With rSCAN, we obtain for Al1 Ga2 N2 Sb1 (P6_3mc) (remark: doubtful: it includes the strain energy of another functional's geometry) an E_form of -0.32 eV/atom.
With r2SCAN+rVV10, we obtain for Nb1 Pt1 S6 Sn1 (P3m1) (+1.12% shear deformation between [1-100] and [11-20]) an avg. NN distance r_NN of 2.473 Å, a shortest Sn–neighbor distance in the first coordination shell of 2.531 Å and a maximum first-shell Sn–neighbour separation r_max of 2.544 Å.
In experiments on unstrained Ba1 In2 O4 (P21/c), the volume is 14.68 Å³/atom (diffraction). With r²SCAN, we obtain for Ba1 In2 O4 (P2_1/m) ((100) in-plane biaxial strain of +1.6%) a V/N of 16.1 Å³/atom.
With r2SCAN+SOC, we obtain for Pb3 Se2 Te2 Zn1 (Pmm2) an E_form of -0.46 eV/atom.